## CsK6Lu7Hf5O24 (space group C2/m)
r2SCAN results
B_0: 58 GPa

## Ta2SbO6F3 (space group P-3c1)
r2SCAN results
B_0: 39 GPa

## HfTi2TaC3N (space group R3m)
r2SCAN results
B_0: 279 GPa

## alpha-Zn2V2O7
r2SCAN+rVV10 results
B_0: 61 GPa
experiment: bulk modulus = 58 GPa (powder, synchrotron XRD under pressure)

## NaBa2La2Zn12 (space group I4/mmm)
r2SCAN+rVV10 results
B_0: 29 GPa

## SrB3O5F (space group P21)
r2SCAN results
B_0: 123 GPa

## Ba3Al12S20 (space group Pmn21)
r2SCAN results
B_0: 36 GPa

## Ni2Sc2O7 (space group Fd-3m)
r2SCAN+U results
B_0: 232 GPa